Calculated properties

With PET-MAD-S 1.6 (machine-learned potential), we obtain for Cd<sub>4</sub>Se<sub>3</sub>Te [R3m] a volume per atom of 30.4 Å³ per atom.
Calculations on BiBr<sub>3</sub> (bismuth bromide) [R-3] with rVV10 yield a volume per atom of 35.3 Å³ per atom. In experiments on BiBr3 (C2/m), the volume is 36.37 Å³/atom (diffraction).
Calculations on Gd2S3-type yttrium oxide (at 5 GPa) with DFT (PBEsol) yield a volume per atom of 12.2 Å³ per atom. In experiments on Y2O3 (Ia-3) at ambient pressure, the volume is 14.87 Å³/atom (diffraction).
Calculations on SrRuO<sub>3</sub> (SRO) [Imma] (+2% biaxial strain in the (010) plane) with PET-OMat-S (machine-learned potential) yield a volume per atom of 12.8 Å³ per atom. Experiment gives unstrained SrRuO3 (Pnma) a volume of 12.08 Å³/atom (diffraction).
With DFT-LDA, we obtain for Ti2IrSi2 [P4/mbm] a volume per atom of 14.1 Å³ per atom.
Calculations on Sc<sub>3</sub>BN<sub>4</sub> [P-6m2] with PET-OMAD-S (machine-learned potential) yield a volume per atom of 12.1 Å³ per atom.
With HSE06 hybrid DFT, we obtain for the strontium palladium bismuth antimonide Sr<sub>4</sub>Pd<sub>8</sub>Bi<sub>3</sub>Sb [Fmm2] (+1.5% biaxial strain in the (010) plane) a volume per atom of 25.1 Å³ per atom.
Calculations on the cadmium zinc mercury sulfide Cd<sub>4</sub>ZnHgS<sub>6</sub> [P1] with HSE06 hybrid DFT yield a volume per atom of 24.6 Å³ per atom.